Calculated properties

PBE+D3(BJ) predicts that orthorhombic ordered W$_{0.75}$Mo$_{0.25}$Se$_{1.5}$Te$_{0.5}$ (space group Pmm2) has a minimum optical phonon frequency ω$_{min}$ at the Γ point (imaginary modes negative) of 27.22 cm^-1.
optB88-vdW predicts that CuPt-ordered In2AsSb (space group R3m) has a volume per atom of 33.5 Å3/atom.
PBE+D3(BJ) predicts that rhombohedral ordered NaCl$_{0.8}$Br$_{0.2}$ (space group R$\bar{3}$m) (-1.2% biaxial strain parallel to (11$\bar{2}$0)) has a computed E$_{g}$ of 4.30 eV.
GFN1-xTB (tight binding) gives monoclinic ordered W$_{0.5}$Mo$_{0.5}$Se$_{1.75}$Te$_{0.25}$ (space group Cm) (remark: doubtful: it relaxed to a cell whose proportions differ from the given one's by over 8%) a m$_{h}$* (harmonic average over directions) of 0.797 mₑ.
PET-OMAD-S (machine-learned potential) gives orthorhombic WO$_{3}$ (space group Cmcm) (+2.4% biaxial strain parallel to (010)) an energy relative to the unstrained structure of 15.95 meV/atom and a half-trace of the in-plane stress tensor (compression negative) of 7.571 GPa.
SevenNet-l3i5+D3(BJ) (machine-learned potential) predicts that tetragonal La$_{2}$O$_{2}$Te (space group I4/mmm) (fixed Gd$_{2}$O$_{2}$Te cell) (remark: without LO-TO splitting) has a highest-frequency Γ mode without LO–TO splitting of 456 cm^-1.
GGA-PBE gives tetragonal Ba$_{2}$ZrPbO$_{6}$ (space group P4/mmm) (+1.5% biaxial strain parallel to (001)) a lattice parameter a of 4.359 angstrom, a cell length c of 8.481 angstrom, a density of 6.896 g cm⁻³, a ⟨d$_{NN}$⟩ of 2.314 angstrom, a minimum first-shell distance around Zr of 2.065 angstrom and a first-shell Zr bond distance (max.) of 2.179 angstrom.
PBE+D3(BJ) predicts that TiPtS4 (space group P2/m) has a density of 5.654 g cm⁻³, a ⟨d$_{NN}$⟩ of 2.406 angstrom, a lattice parameter a of 5.440 angstrom, a length of lattice vector b of 3.480 angstrom, a cell length c of 5.762 angstrom and a lattice angle β of the conventional cell of 91.83 degrees.
DFT-LDA gives GeSi3C3Sn (space group Pm) (at 5 GPa) a computed E$_{g}$ of 0.00 eV.
HSEsol gives tetragonal SrMnSbF (space group P4/nmm) a computed E$_{g}$ of 1.61 eV.
GGA-PBEsol gives SnFeBa$_2$O$_6$ (space group P4/mmm) a maximum site-projected spin moment of 2.966 μ_B.
GGA-PBEsol gives orthorhombic TiSiO$_{4}$ (space group Pmc2$_{1}$) a computed E$_{g}$ of 3.75 eV.
DFT-LDA gives Sc2Mg (space group P63/mmc) (on the lattice of Sc2Al) a near-Fermi-level density of states (DOS, window half-width ≈ 0.2 eV) of 1.428 states/eV per atom.
PET-MAD-S 1.6 (machine-learned potential) gives tetragonal ordered Mg$_{0.4}$Zn$_{0.6}$O (space group I$\bar{4}$m2) (ε_[001] = +1.5%, uniaxial) a volume per atom of 11.8 Å3/atom.
r²SCAN+SOC gives alpha-GeTe a computed minimum direct band gap of 0.787 eV.
PET-OMAD-S (machine-learned potential) predicts that orthorhombic ordered CsAgBr$_{1.5}$Cl$_{1.5}$ (space group Fmm2) has a Hill-averaged shear modulus G$_{H}$ of 9.69 GPa, a Hill-averaged Young's modulus of 24.92 GPa, a Poisson's ratio (Voigt–Reuss–Hill average) of 0.286, an aggregate compressional wave velocity V$_{P}$ of 2.618 km s⁻¹, a transverse wave speed c$_{T}$ in a polycrystalline solid of 1.433 km s⁻¹ and a Debye temperature from elastic constants of 154.6 K.
GGA-PBEsol gives monoclinic ordered In$_{0.25}$Ga$_{0.375}$Al$_{0.375}$N (space group Pm) (-3% biaxial strain parallel to (001)) a volume per atom of 11.5 Å3/atom.
LDA (VWN) predicts that monoclinic Nb$_{2}$MoGe$_{2}$Si$_{4}$ (space group Cm) has a near-Fermi-level density of states (DOS, window half-width ≈ 0.2 eV) of 0.311 states/eV per atom.
MACE-MPA-0 (machine-learned potential) predicts that orthorhombic ordered TiW$_{0.5}$Mo$_{0.5}$Si$_{2}$ (space group Pmm2) (remark: doubtful: it relaxed to a cell whose proportions differ from the given one's by over 8%) has a minimum optical phonon frequency ω$_{min}$ at the Γ point (imaginary modes negative) of -120.1 cm^-1.
BLYP predicts that hcp Pd (space group P63/mmc) has a volume per atom of 16.4 Å3/atom. When Pd (Fm-3m) is measured, the volume is 14.75 Å³/atom (diffraction).
GGA-PBEsol predicts that CdSe (space group Fm-3m) has a volume per atom of 22.3 Å3/atom. In experiments on CdSe (P63mc), the volume is 28.05 Å³/atom (diffraction).
GGA-PBEsol gives orthorhombic NbWCN (space group Pmm2) (-4.5% biaxial strain parallel to (010)) a volume per atom of 9.9 Å3/atom.
DFT-LDA gives MgCd2HgTe4 (space group Pm) (remark: without LO-TO splitting) a highest-frequency Γ mode without LO–TO splitting of 257 cm^-1.
r²SCAN gives orthorhombic ordered SrHf$_{0.5}$Zr$_{0.5}$O$_{3}$ (space group Pmm2) a computed E$_{g}$ of 4.08 eV.